r2SCAN predicts that Rh₄La₂Sb₃Te (P4̄m2, tetragonal) has a states at the Fermi level per eV per atom of its element (Te 5p) of 0.28.
r2SCAN gives Ba2CaF8 (Cm) an other spins edge below the valence band top of 0.08 eV and an other spins edge above the conduction band bottom of 6.77 eV.
In experiments on CoPdO2 (R-3m), the plasma energy is 4.13 eV (in the basal plane, Drude-Lorentz fit to infrared conductivity). r2SCAN+U predicts that delafossite CoPdO2 (R-3m) has a plasma frequency of 3.89 eV, a rms Fermi velocity of 7.20 ×10⁵ m/s, a resistivity times mean free path of 23.4 ×10⁻¹⁶ Ω m², a lowest plasma frequency of 0.40 eV, a highest plasma frequency of 4.76 eV and a resistivity times mean free path along best axis of 15.6 ×10⁻¹⁶ Ω m².
r2SCAN gives Ni₃Cs₂S₄ (Fmmm, orthorhombic) a quadrupole coupling size (S) of 3.30 MHz and a highest NQR line (S) of 1.66 MHz.
r2SCAN gives RhAg₃Br₂F₆ (C2/m, monoclinic) an electrons per atom (filled shells, Ag 4d) of 9.8, a band centre from the Fermi level (filled shells, Ag 4d) of -2.34 eV, an electrons per atom (filled shells, Rh 4d) of 6.7, a band centre from the Fermi level (filled shells, Rh 4d) of -3.24 eV, an electrons per atom (filled shells, Br 4p) of 5.3 and a band centre from the Fermi level (filled shells, Br 4p) of -2.55 eV.
r2SCAN predicts that Zn₃Ba (Pmmn, orthorhombic) has an interband ε2 (0.5 eV) of 70, an interband ε2 (0.75 eV) of 41, an interband ε2 (1 eV) of 27, an interband ε2 (1.25 eV) of 21, an interband ε2 (1.5 eV) of 15 and an interband ε2 (2 eV) of 11.
r2SCAN predicts that Zr2RhAs (Amm2) has a field gradient Vzz (Rh) of 5.27 ×10²¹ V/m², a field gradient's asymmetry (Rh) of 0.56, a field gradient Vzz (As) of -4.79 ×10²¹ V/m², a field gradient's asymmetry (As) of 0.53, a quadrupole coupling size (As) of 36.1 MHz and a highest NQR line (As) of 18.8 MHz.
r2SCAN+rVV10 gives AgYBaSe₃ (P2₁/m, monoclinic) a band centre from the valence band top (filled shells, Se 4p) of -2.27 eV.
r2SCAN+rVV10 shifted to the HSE06 gap predicts that B3N3H3F3 (R-3c) has an onset of direct absorption at 1 per μm of 7.98 eV, a computed onset above band gap of 0.98 eV, an onset of direct absorption at 10 per μm of 8.12 eV, a direct absorption at 589 nm of 0.00 per μm and an efficiency of an ideal solar cell 0.5 μm thick by direct absorption of 0.0 %.
r2SCAN predicts that Zn₂Pd₄ZrHf (P4/mmm, tetragonal) has a mean interband ε2 from 800 to 2500 nm of 34.
r2SCAN gives LaY2Al3 (P4/mmm) a width of hyperbolic range of 0.06 eV and a mean interband ε2 from 800 to 2500 nm of 31.
r2SCAN gives Ga₂Fe₃Nb (C2/m, monoclinic) a largest spin moment within a sphere of 2.52 μB.
r2SCAN+U predicts that TiCr₂NiO₆ (R3, rhombohedral) has an energy above hull of 16 meV/atom and a density of 5.14 g/cm³.
r2SCAN+U gives EuCr₂P₄O₁₄ (P1̄, triclinic) a nearest neighbours (P–O) of 1.49 Å, a nearest neighbours (Cr–O) of 1.95 Å and a nearest neighbours (Eu–O) of 2.47 Å.
HSE06 gives PtIr₂N₁₀H₃₀Cl₁₀ (C2/m, monoclinic) a computed band gap of 1.88 eV.
r2SCAN gives FeMg₂H₆ (Fm3̄m, cubic) a field gradient Vzz (Mg) of 0.00 ×10²¹ V/m², a field gradient Vzz (Fe) of 0.00 ×10²¹ V/m², a field gradient Vzz (H) of 0.97 ×10²¹ V/m², a field gradient's asymmetry (H) of 0.00, a quadrupole coupling size (H) of 0.067 MHz and a highest NQR line (H) of 0.051 MHz.
r2SCAN predicts that GaNi₂Ca₂C (Immm, orthorhombic) has a plasma frequency of 3.82 eV, a rms Fermi velocity of 4.90 ×10⁵ m/s, a resistivity times mean free path of 18.0 ×10⁻¹⁶ Ω m², a lowest plasma frequency of 1.94 eV, a highest plasma frequency of 4.69 eV and a resistivity times mean free path along best axis of 10.9 ×10⁻¹⁶ Ω m².
r2SCAN predicts that Zn₂SrLi₂Ge₂ (R3̄m, rhombohedral) has a volume of 19.4 Å³/atom.
r2SCAN gives BiCuYb (P6₃mc, hexagonal) an electrons per atom (filled shells, Yb 5d) of 1.9, an electrons per atom (filled shells, Yb 4f) of 13.8, a band centre from the Fermi level (filled shells, Yb 4f) of -0.36 eV, an electrons per atom (filled shells, Cu 3d) of 9.8, a band centre from the Fermi level (filled shells, Cu 3d) of -3.54 eV and an electrons per atom (filled shells, Bi 6s) of 1.5.
r2SCAN predicts that Ag₂LaF₁₁ (Ibam, orthorhombic) has a mean Bader charge (Ag) of 1.66 e, a mean Bader charge (La) of 2.46 e and a mean Bader charge (F) of -0.52 e.
r2SCAN+rVV10 gives RbLiSnTe2 (C2/m) a quadrupole coupling size (Li) of 0.033 MHz, a highest NQR line (Li) of 0.016 MHz, a field gradient Vzz (Sn) of -8.22 ×10²¹ V/m² and a field gradient's asymmetry (Sn) of 0.54.
r2SCAN gives GaZnSc (P6₃mc, hexagonal) a reflectance (450 nm) of 46 %, a reflectance (550 nm) of 51 %, a reflectance (633 nm) of 58 % and a reflectance (650 nm) of 60 %.
r2SCAN predicts that AlAu₂MgBa (I4̄m2, tetragonal) has an energy of formation of -0.65 eV/atom.
r2SCAN gives Ti5Ga2As2 (Cmce) a mean Bader charge (Ti) of 1.25 e, a mean Bader charge (Ga) of -1.45 e and a mean Bader charge (As) of -1.66 e.
r2SCAN predicts that NbTaSc₂C₄ (P2/m, monoclinic) has a colour CIELAB (L*) of 73, a colour CIELAB (a*) of -1, a colour CIELAB (b*) of 5 and a colour CIELAB (C*) of 5.
r2SCAN predicts that Ti₅Si₃N (P6₃/mcm, hexagonal) has an absorption of a small sphere in water (400 to 700 nm) of 13 μm²/μm³ and an absorption of a small sphere in water (700 to 1350 nm) of 4.9 μm²/μm³.
r2SCAN predicts that Pt₂BaSbAs (P2₁/m, monoclinic) has an absorption of a small sphere in water (400 to 700 nm) of 23 μm²/μm³ and an absorption of a small sphere in water (700 to 1350 nm) of 6.9 μm²/μm³.
r2SCAN gives YS₃H₃ (P6₃/m, hexagonal) a mean electron mass of 0.58 m_e.
r2SCAN+U predicts that La3YFe4O12 (Pm) has a field gradient Vzz (Y) of -7.21 ×10²¹ V/m² and a field gradient's asymmetry (Y) of 0.21.
r2SCAN gives Sn₄ZnNi₃La₂ (P4̄m2, tetragonal) a nearest neighbours (Ni–Sn) of 2.53 Å, a nearest neighbours (Zn–Sn) of 2.65 Å and a nearest neighbours (La–Sn) of 3.36 Å.
r2SCAN predicts that GaCuPdNi (I4̄m2, tetragonal) has a field gradient Vzz (Ga) of -2.07 ×10²¹ V/m², a field gradient's asymmetry (Ga) of 0.00, a quadrupole coupling size (Ga) of 8.58 MHz and a highest NQR line (Ga) of 4.29 MHz.
r2SCAN predicts that SrIr6SiAs3 (P-6m2) has a unscreened plasma energy of free electrons of 3.00 eV, a least unscreened plasma energy over polarisations of 2.42 eV, a lowest plasmon of 21.29 eV, a sunlight absorbed by an opaque piece of 49 %, a daylight through a 10 nm film of 20 % and a width of hyperbolic range of 0.00 eV.